We ran HSE06 on Sn$_3$Ti$_4$CaO$_{12}$ [#59] and found that its computed minimum vertical gap between the valence and conduction bands is 2.45 eV.
When BeZn$_2$CdS$_4$ [#31] is calculated with HSE06, the computed minimum vertical gap between the valence and conduction bands is 3.55 eV.
We ran HSEsol on ZnMg$_2$O$_3$ [#71] and found that its computed minimum vertical gap between the valence and conduction bands is 5.54 eV, its ρ$_{calc}$ is 4.86 g/cm³ and its energy above the lowest-energy combination of other phases is 30 meV/atom.
When Al$_2$MgO$_4$ [#91] is calculated with r²SCAN, the computed minimum vertical gap between the valence and conduction bands is 6.08 eV.
We ran r²SCANh on BiTe$_2$O$_5$I [#38] and found that its computed minimum vertical gap between the valence and conduction bands is 3.48 eV, its bandgap calculated with spin–orbit coupling (SOC) is 2.80 eV, its ρ$_{calc}$ is 6.08 g/cm³ and its energy above the lowest-energy combination of other phases is 47 meV/atom.
We ran HSE06 on YPaO4 [R-3m] and found that its computed minimum vertical gap between the valence and conduction bands is 4.95 eV.
We ran HSE06+D3 on Al$_2$Be$_2$CsSbTe$_4$ [#113] and found that its computed minimum vertical gap between the valence and conduction bands is 2.01 eV, its bandgap calculated with spin–orbit coupling (SOC) is 1.78 eV, its ρ$_{calc}$ is 5.02 g/cm³ and its energy above the lowest-energy combination of other phases is 58 meV/atom.
We ran HSE06 on Dy15AsO24 [P1] (remark: 4f levels left out) and found that its computed minimum vertical gap between the valence and conduction bands is 4.79 eV and its bandgap calculated with spin–orbit coupling (SOC) is 4.71 eV.
When BAs (cubic (zinc blende), F-43m) is measured, the band gap is 1.82 eV (single crystal, 300 K, UV-visible absorption). When BAs (zinc blende, F-43m) is measured, the smallest direct gap is 4.12 eV (300 K, spectroscopic ellipsometry). When BAs (zincblende, F-43m) is measured, the density is 5.22 g/cm³ (300 K). When wurtzite BAs [P63mc] is calculated with HSE06, the computed minimum vertical gap between the valence and conduction bands is 3.00 eV, the bandgap calculated with spin–orbit coupling (SOC) is 1.69 eV, the ρ$_{calc}$ is 5.25 g/cm³ and the energy above the lowest-energy combination of other phases is 24 meV/atom.
When SnCeRbSe$_4$ [#125] is calculated with HSE06, the computed minimum vertical gap between the valence and conduction bands is 2.07 eV and the bandgap calculated with spin–orbit coupling (SOC) is 2.00 eV.
We ran HSE06 on TiMo6S14Br12 [R-3m] and found that its computed minimum vertical gap between the valence and conduction bands is 2.47 eV.
When LiBaCuSiTe4 [I-4] is calculated with HSE06, the computed minimum vertical gap between the valence and conduction bands is 1.29 eV, the bandgap calculated with spin–orbit coupling (SOC) is 1.29 eV, the ρ$_{calc}$ is 5.00 g/cm³ and the energy above the lowest-energy combination of other phases is 16 meV/atom.